compound & symmetry & case & method & result & lab value \\
\hline
In$_{2}$GaAlN$_{4}$ & P$\bar{4}$2m & - & MACE-MPA-0 (machine-learned potential) & volume per atom 13 A^3/atom & - \\
ZrZn$_{3}$ & Pm$\bar{3}$m & with the lattice vectors of TiZn$_{3}$ & LDA & c$_{44}$ 117.3 GPa; ν$_{H}$ 0.326; aggregate compressional wave velocity V$_{P}$ 5.936 km s⁻¹; v$_{t}$ (polycrystal) 3.017 km s⁻¹; Debye temperature from elastic wave velocities 419.1 K & - \\
Ba$_{2}$ZnSb$_{2}$ & Ibam & ε$_{biax}$ = -0.5% in the (001) plane & GGA-PBEsol & volume per atom 34 A^3/atom & unstrained Ba2ZnSb2 (Ibam): volume = 35.37 Å³/atom (200 K, diffraction) \\
perovskite RbMnF$_{3}$ & Pm$\bar{3}$m & ε$_{biax}$ = -4.5% in the (001) plane & PET-OMat-S+D3(BJ) (machine-learned potential) & energy relative to the unstrained structure 28.54 meV atom⁻¹; mean in-plane normal stress in the tension-positive convention -7.136 GPa & - \\